r2SCAN meta-GGA run on hexagonal WC, under uniaxial strain of +2.4% in the [11̄00] direction finished: volume = 11 Å³ per atom [expt.: unstrained WC (P-6m2): volume 10.32 Å³/atom (diffraction)]
r2SCAN meta-GGA run on Ba₄CuAgSc₂O₈ (space group No. 139) finished: density = 5.087 g/cm³, mean distance to the nearest neighbour = 2.121 Å, lattice constant a = 5.613 Å, lattice constant c = 19.45 Å, mean distance from the Sc site to its 2 nearest neighbours = 1.922 Å
r2SCAN meta-GGA run on In₃AlNSb₃ (space group No. 156) finished: bulk modulus = 53 GPa
HSEsol+SOC run on Zr₂Te (space group No. 63), -3% (010) biaxial strain finished: computed band gap = 0.0 eV